DFT results

rhombohedral Hf₂V₃Pt (R-3m), +0.75% axial strain in the [0001] direction | PET-OMAD-S (machine-learned potential) | average volume per atom: 15.9 Å³/atom
trigonal Y₃Sb₂Te (P-3m1) | DFT-r2SCAN | average volume per atom: 29.8 Å³/atom
orthorhombic Cs₂HgBr (Cmcm) | optB88-vdW | average volume per atom: 50.9 Å³/atom
orthorhombic CsRbLi₂Zn₂O₄ (C222), -1% axial strain in the [001] direction | MACE-MPA-0 (machine-learned potential) | average volume per atom: 15.3 Å³/atom
orthorhombic CdHg₄Se₅ (Imm2) | PET-OMat-S (machine-learned potential) | average volume per atom: 30.6 Å³/atom
dhcp palladium, +0.8% axial strain in the [11-20] direction | DFT-r2SCAN | average volume per atom: 15.0 Å³/atom; vs measured: unstrained Pd (Fm-3m): volume = 14.75 Å³/atom (diffraction)
cubic AuCu (Pm-3m) | OFR2 | average volume per atom: 14.3 Å³/atom; vs measured: AuCu (P4/mmm): volume = 14.39 Å³/atom (diffraction)
Pd3Sn (R-3m) | DFT-HSE06 | average volume per atom: 16.0 Å³/atom; vs measured: Pd3Sn (Pm-3m): volume = 15.71 Å³/atom (diffraction)
Sr2PbO4-type cadmium stannate, +1.5% axial strain in the [001] direction | PET-MAD-S 1.6+D3(BJ) (machine-learned potential) | average volume per atom: 12.6 Å³/atom; vs measured: unstrained Cd2SnO4 (Pbam): volume = 12.51 Å³/atom (diffraction)
orthorhombic ScZr₄In (Cmmm) | DFT-HSE06 | average volume per atom: 23.2 Å³/atom
orthorhombic Y₂O₃ (yttrium oxide) (Pbcn), at 15 GPa | SevenNet-l3i5 (machine-learned potential) | average volume per atom: 13.3 Å³/atom; vs measured: Y2O3 (Ia-3) at ambient pressure: volume = 14.87 Å³/atom (diffraction)
SnSiO4 (Cmmm), at 5 GPa | DFT-r2SCAN | average volume per atom: 9.7 Å³/atom
orthorhombic Ga₃AlP₂As₂ (Pmm2), at 1.5 GPa | GFN1-xTB (tight binding) | average volume per atom: 22.1 Å³/atom
cubic Ba₂TiGeO₆ (Fm-3m) | OFR2 | average volume per atom: 12.2 Å³/atom
triclinic RbMgAsBr₃Cl₃ (P1) | DFT (LDA) | average volume per atom: 29.5 Å³/atom
ZrGe2C3 (Imm2) | DFT (LDA) | average volume per atom: 12.9 Å³/atom
monoclinic Ga₂AlN₂Sb (Cm) | DFT-HSE06 | average volume per atom: 15.1 Å³/atom
cubic LaYInZn (F-43m) | MS2 | average volume per atom: 26.4 Å³/atom
rhombohedral ThOsH₆ (R-3m), at 2 GPa | DFT-HSE06 | average volume per atom: 8.4 Å³/atom
V2Rh (Fd-3m) | DFT (LDA) | average volume per atom: 12.6 Å³/atom
CdMnSe2 (Pmm2) | DFT-PBEsol (remark: not the ground state) | average volume per atom: 26.2 Å³/atom
rhombohedral Pb₃HgS₂Se₂ (R3m) | SevenNet-0 (machine-learned potential) | average volume per atom: 27.5 Å³/atom
δ-TiCu | DFT-r2SCAN | average volume per atom: 14.0 Å³/atom; vs measured: volume = 14.08 Å³/atom (diffraction)
rhombohedral ScAgSeTe (R-3m) | MACE-MPA-0 (machine-learned potential) | average volume per atom: 25.4 Å³/atom